Computed values

At the r²SCAN level, Hf2AsP [R3m] shows a mean atomic volume of 18.8 Å^3/atom.

At the r²SCAN level, lithium superoxide [#205] shows a mean atomic volume of 9.1 Å^3/atom. Experiment gives LiO2 (Fm-3m) a volume of 8.59 Å³/atom (diffraction).